First-principles data

Calculations on Y$_{4}$PSb$_{3}$ (Cmmm, #65) (lattice parameters set to Sc$_{4}$PSb$_{3}$ values) with hybrid DFT (HSE06) yield a D(E) averaged from about 0.2 eV below to about 0.2 eV above E$_{F}$ of 0.095 states/eV per atom.
With MS2, we obtain for Ca$_{2}$CuO$_{3}$ (Immm, #71) (-1% [100] uniaxial strain) a D(E) averaged from about 0.2 eV below to about 0.2 eV above E$_{F}$ of 0.116 states/eV per atom.
With TM, we obtain for MgIn (P4/mmm) a D(E) averaged from about 0.2 eV below to about 0.2 eV above E$_{F}$ of 0.376 states/eV per atom and a mean magnitude of the group velocity on the Fermi surface of 13.31 10⁵ m/s.
With HISS+SOC, we obtain for W3Cr5 (P4/mmm) a D(E) averaged from about 0.2 eV below to about 0.2 eV above E$_{F}$ of 0.295 states/eV per atom.
With rev-vdW-DF2, we obtain for RuWCN (I4$_{1}$md, #109) (lattice parameters set to TiWCN values) a D(E) averaged from about 0.2 eV below to about 0.2 eV above E$_{F}$ of 0.889 states/eV per atom.
With DFT (r2SCAN), we obtain for Ca$_{3}$GaO (Pm$\bar{3}$m, #221) a D(E) averaged from about 0.2 eV below to about 0.2 eV above E$_{F}$ of 0.680 states/eV per atom, an isotropic shear modulus μ (Hill approximation) of 20.93 GPa, a Hill-averaged Young's modulus of 55.83 GPa, a C$_{11}$ of 62.55 GPa, a C$_{12}$ of 52.59 GPa and a C$_{44}$ of 48.47 GPa.
With DFT (r2SCAN), we obtain for RuSn$_{2}$ (I4/mcm, #140) (+2% (110) biaxial strain) a D(E) averaged from about 0.2 eV below to about 0.2 eV above E$_{F}$ of 0.590 states/eV per atom, a strain energy E$_{s}$ of 11.08 meV atom⁻¹ and a half-trace of the in-plane stress tensor (compression negative) of 4.261 GPa.
Calculations on SrRuO$_{3}$ (I4/mcm, #140) (-2% [001] uniaxial strain) with DFT (PBEsol) yield a D(E) averaged from about 0.2 eV below to about 0.2 eV above E$_{F}$ of 0.642 states/eV per atom, a spin polarization near E$_{F}$ of -17.91 % and a maximum local spin moment of 0.786 μB. In experiments on unstrained SrRuO3 (Pnma), the ordered moment is 1.4 μB (for Ru, neutron powder diffraction).
With BEEF-vdW, we obtain for Sc3GaO (Pm-3m) (on the lattice of Sc3FeO) a D(E) averaged from about 0.2 eV below to about 0.2 eV above E$_{F}$ of 0.645 states/eV per atom.
With AM05, we obtain for Zr4PtCu (Cmmm) a D(E) averaged from about 0.2 eV below to about 0.2 eV above E$_{F}$ of 0.750 states/eV per atom.
Calculations on MoSi2-type Au$_{2}$Al (-1% (001) biaxial strain) with rSCAN yield a D(E) averaged from about 0.2 eV below to about 0.2 eV above E$_{F}$ of 0.219 states/eV per atom and a mean magnitude of the group velocity on the Fermi surface of 12.35 10⁵ m/s.
Calculations on Ag5Cu (P-3m1) with DFT (PBEsol) yield a D(E) averaged from about 0.2 eV below to about 0.2 eV above E$_{F}$ of 0.271 states/eV per atom, an isotropically averaged Drude plasma energy of 8.952 eV, an in-plane Drude plasma frequency of 9.047 eV, a c-axis Drude plasma frequency of 8.759 eV, an orientation-averaged ρλ product of 8.206 10⁻¹⁶ Ω m² and a resistivity–mean free path product in the basal plane of 7.991 10⁻¹⁶ Ω m².